Calculated properties

MS0 gives In5Al2GaN8 [Cm] a volume of 14 Å³/atom. PET-OMat-S+D3(BJ) (machine-learned potential) gives tetragonal Ac1 B1 Li2 Se4 [I-42m] a shear modulus (Hill average) of 28.47 GPa, a Young's modulus (Hill average) of 73.82 GPa, an elastic constant C11 of 105.8 GPa, an elastic constant C12 of 42.50 GPa, an elastic constant C13 of 42.87 GPa and an elastic constant C33 of 80.67 GPa. BLYP gives monoclinic Al2 Ga1 O7 P1 [Cm] (remark: doubtful: it includes the strain energy of another functional's geometry) an energy of mixing from Al3PO7 and Ga3PO7 in the R3m structure of 2.907 meV/atom. In the lab, CaSnO3 (Pm-3m) shows a volume of 10.97 Å³/atom (diffraction). rigid-ion Morse (force field) gives cubic perovskite CaSnO3 [Pm-3m] a volume of 13 Å³/atom. PET-OMat-S (machine-learned potential) gives tetragonal Mo3 N4 Nb3 [P4mm] a bulk modulus of 293 GPa. DFT (PBEsol) gives orthorhombic As2 K3 Na6 P1 [Immm] (ε_biax = +3% in the (010) plane, all other strains zero) an energy relative to the unstrained cell of 6.691 meV/atom and a mean in-plane stress, positive in tension of 1.381 GPa. DFT (PBEsol) gives trigonal Cl6 Pb1 Rb2 [P-3m1] a mean electron mass of 0.49 m_e. PBEsol+DMFT predicts that rhombohedral Co1 Ni1 Sn4 [R-3m] has a largest lasting moment of a d shell in the paramagnet of 0.100 μB, a largest instantaneous moment of a d shell of 1.345 μB and a mass enhancement of the quasiparticles of 1.202. hybrid DFT (HSE06) predicts that hexagonal Ga1 Rh1 Ti1 [P6_3/mmc] has an energy of formation of -0.9 eV/atom. AM05 predicts that orthorhombic Al5 Ga2 P7 [Imm2] has a theoretical band gap of 1.5 eV. DFT (r2SCAN) gives PtSn [Pnma] a density of states within about 0.4 eV of the Fermi level of 0.255 states/eV per atom and a highest zone-centre vibration of the computed cell of 194.2 cm⁻¹. hybrid DFT (HSE06) predicts that tetragonal Cs1 In2 K1 Pb2 [P4mm] (+2.25% shear deformation between [100] and [001]) (remark: without LO-TO splitting) has a top optical phonon of 126 cm-1. hybrid DFT (HSE06) predicts that rhombohedral Li1 O6 Ru1 Sb2 [R3] (lattice parameters set to LiRuBi2O6 values) (remark: doubtful: a missing or small moment may come from starting with too little spin, or none) has a theoretical band gap of 0.0 eV. DFT (PBEsol) gives hexagonal Au1 I2 K1 [P6_3/mmc] a bulk modulus of 7 GPa. DFT (r2SCAN) predicts that orthorhombic Ca2 Sn1 Te3 [Immm] (uniaxially strained by -2% along [010]) has a lattice constant a of 4.529 Å, a lattice constant b of 6.257 Å, a lattice constant c of 13.64 Å, a density of 4.995 g/cm³, a mean distance to the nearest neighbour of 3.129 Å and a shortest distance from Sn to its first shell of neighbours of 3.129 Å. DFT (PBEsol) gives PbC2Si5 [Cm] a density of states within about 0.2 eV of the Fermi level of 0.270 states/eV per atom.